Calculated properties

Crystal	Space group	Case	Theory	Result	experiment
fluorite CdF2	Fm-3m	-	DFT (PBE)	lattice constant a 5.491 Å; density 6.033 g/cm³; mean distance to the nearest neighbour 2.378 Å; shortest distance between two atoms 2.378 Å	a = 5.388 Å (cubic), density = 6.382 g/cm³ (293 K)
KHg₂	#74	-	DFT (PBE)	lattice constant a 5.371 Å; lattice constant b 8.168 Å; lattice constant c 9.422 Å; density 7.075 g/cm³; mean distance to the nearest neighbour 3.319 Å; shortest distance between two atoms 3.140 Å	a = 5.16, b = 8.1, c = 8.77 Å (diffraction, on the paper's own axes), density = 7.95 g/cm³ (α, KHg2 type, orthorhombic)
In₂Ga₃AlN₆	#6	-	DFT (PBE)	lattice constant a 5.736 Å; lattice constant b 3.312 Å; lattice constant c 8.190 Å; density 5.868 g/cm³; mean distance to the nearest neighbour 1.978 Å; mean distance from Al to its 4 nearest neighbours 1.948 Å	-
MgCdS2	R3m	Bi substituting for S (next to 3 Cd and 1 Mg), 1 in 14	DFT (PBE)	lattice constant a 4.132 Å; lattice constant c 20.53 Å; mean distance from the doped site to its 4 nearest neighbours 2.826 Å; change in volume per atom 3.128 %	-
NiCr2Te4	C2/m	-	DFT (PBE)	lattice constant a 13.47 Å; lattice constant b 3.952 Å; lattice constant c 6.827 Å; density 7.050 g/cm³; mean distance to the nearest neighbour 2.691 Å; β of the conventional cell 119.2 °	-
HfSnS4	C2/m	-	PBE+D3(BJ)	lattice constant a 13.12 Å; lattice constant b 3.624 Å; lattice constant c 6.358 Å; density 5.284 g/cm³; mean distance to the nearest neighbour 2.549 Å; β of the conventional cell 117.8 °	-
rutile cobalt fluoride	-	In_Co, 1 out of 8	DFT (PBEsol)	lattice constant a 4.712 Å; lattice constant c 3.205 Å; mean distance from the doped site to its 6 nearest neighbours 2.088 Å; change in volume per atom 3.814 %	-
CoNiCu₂Al₆	#156	Li_Cu (next to 8 Al and 3 Co), 1 out of 6	DFT (PBEsol)	lattice constant a 4.048 Å; lattice constant c 9.842 Å; mean distance from the doped site to its 11 nearest neighbours 2.585 Å; change in volume per atom 0.579 %	-